First-principles data

Compound & Symmetry & Method & Volume per atom [Å³ per atom] & lab value \\
\hline
Cd$_{4}$S$_{3}$Br$_{2}$ & I$\bar{4}$m2, tetragonal & r²SCAN+rVV10 & 27.6 & - \\
Hf$_{19}$Os$_{25}$Ga$_{11}$ & I4, tetragonal & r2SCAN & 16.1 & - \\
Li$_{3}$ScAl$_{2}$C$_{3}$ & Imm2, orthorhombic & r2SCAN & 10.7 & - \\
Y$_{2}$FeB$_{6}$ & Pbam, orthorhombic & r2SCAN & 10.3 & - \\
FeCo$_{2}$Ni$_{2}$ & P$\bar{4}$m2, tetragonal & r2SCAN & 10.9 & - \\
Cu$_{2}$ZnSiSe$_{2}$S$_{2}$ & C2, monoclinic & r2SCAN & 19.4 & - \\
NbWC & P4/nmm, tetragonal & r2SCAN & 13.1 & - \\
Zr7W2Ge2C8 & P63/mmc & LDA & 12.9 & - \\
scandium orthoaluminate (ScAlO$_{3}$) & R3c, rhombohedral & r2SCAN & 9.8 & ScAlO3 (Pnma): volume 9.30 Å³/atom (293 K, diffraction) \\
MnUO4 & Cmmm & r²SCAN+U & 13.1 & MnUO4 (Imma): volume 13.06 Å³/atom (diffraction) \\
DyNi4As2 & P42/mnm & r2SCAN & 13.8 & - \\
LaAcN2 & No. 7 & r²SCAN+rVV10 & 19.9 & - \\
ZnBe2S3 & Cmc21 & r²SCAN+rVV10 & 15.8 & - \\
TiP2O7 & P63/m & r2SCAN & 13.7 & - \\
GeSiB$_{5}$ & C2, monoclinic & PBEsol & 10.7 & - \\
BaGeN$_{2}$ & Cmce, orthorhombic & r2SCAN & 16.6 & - \\